First-principles data

We ran EAM (force field) on NiCu₄ in #12 and found that its V/N is 11.7 A^3/atom. We ran PBE on Ta2NbAsO10 in Pm and found that its V/N is 13.6 A^3/atom. In the lab, unstrained MoSi2 (I4/mmm) shows a volume of 13.42 Å³/atom (diffraction). We ran r2SCAN on beta-MoSi₂ in #180 (+1% (0001) biaxial strain) and found that its V/N is 13.5 A^3/atom. When MoCSi in I4mm is calculated with PBE, the V/N is 12.0 A^3/atom.